DFT results

PdSi6 [P-3m1]
functional: r²SCAN
formation enthalpy: -0.1 eV per atom

V₂RuO₅ [P1̄]
functional: r2SCAN+U
formation enthalpy: -2.0 eV per atom

Au2TiSi [P21/m]
functional: r²SCAN
formation enthalpy: -0.4 eV per atom

Sc4N [I-43m]
functional: r²SCAN
formation enthalpy: -0.8 eV per atom

Be₃SiB₂ [P3₁]
functional: r²SCAN
formation enthalpy: 0.0 eV per atom

AuSb₂Xe₂F₁₂ [P1̄]
functional: r2SCAN+rVV10
formation enthalpy: -2.0 eV per atom

CuNi2CrO6 [P1]
functional: r2SCAN+U
formation enthalpy: -1.3 eV per atom

Cd2TaN3 [Cmc21]
functional: r2SCANh
formation enthalpy: -0.4 eV per atom

Ta2NiO4Se2 [P-1]
functional: r2SCAN+rVV10
formation enthalpy: -2.0 eV per atom

VCeF₆ [C2/m]
functional: r2SCAN+U
formation enthalpy: -3.8 eV per atom

V₂Rh₃O₁₀ [P4₂/mnm]
functional: r2SCAN+rVV10
formation enthalpy: -1.7 eV per atom

TiCuO₂ [Imma]
functional: r2SCAN+U
formation enthalpy: -2.4 eV per atom

WNa₆O₆ [R3̄]
functional: r²SCAN
formation enthalpy: -2.0 eV per atom

LiNiO2 [C2/m]
functional: r2SCAN+U
formation enthalpy: -1.5 eV per atom
experiment: LiNiO2 (R-3m): formation enthalpy = -593.2 kJ/mol (powder, 298 K, high-temperature oxide melt drop solution calorimetry)

Ni3TiTe5 [P21/m]
functional: r2SCAN+rVV10
formation enthalpy: -0.4 eV per atom

PdCuTe₃ [R3̄m]
functional: r2SCAN+rVV10
formation enthalpy: -0.2 eV per atom

CdLi₂Ge [F4̄3m]
functional: HSEsol
formation enthalpy: -0.3 eV per atom

CuYb₂Ge₄O₁₂ [P1̄]
functional: r2SCAN+U
formation enthalpy: -2.3 eV per atom

LiPb3MnTa4S9 [R3m]
functional: r2SCAN+rVV10
formation enthalpy: -1.1 eV per atom

Pb₂SbBr [R3̄m]
functional: HSEsol
formation enthalpy: -0.4 eV per atom

CaBaSi [Pnma]
functional: LAK
formation enthalpy: -0.5 eV per atom

Pd₄Ba₃K₂O₈ [Pm]
functional: r²SCAN
formation enthalpy: -1.6 eV per atom

LaMg2GaO5 [P-1]
functional: r²SCAN
formation enthalpy: -2.9 eV per atom

CrRuO5 [P4/n]
functional: r2SCAN+rVV10
formation enthalpy: -1.5 eV per atom

CsNa5Te3 [P42/mnm]
functional: HSEsol
formation enthalpy: -1.0 eV per atom

gallium [R3̄m], treated as non-magnetic
functional: r²SCAN
formation enthalpy: 0.1 eV per atom

Ti₆NiN₇ [R3̄]
functional: r²SCAN
formation enthalpy: -1.6 eV per atom

CrNi₂O₅ [I4₁/amd]
functional: HSE
formation enthalpy: -1.4 eV per atom

V₂Hf [I4₁/amd], treated as non-magnetic
functional: r²SCAN
formation enthalpy: 0.1 eV per atom

1T-hafnium ditelluride
functional: rev-vdW-DF2
formation enthalpy: -0.8 eV per atom

BaNi2TiO6 [P1]
functional: r2SCAN+U
formation enthalpy: -2.2 eV per atom

CuMnP [R3̄m]
functional: r²SCAN
formation enthalpy: -0.4 eV per atom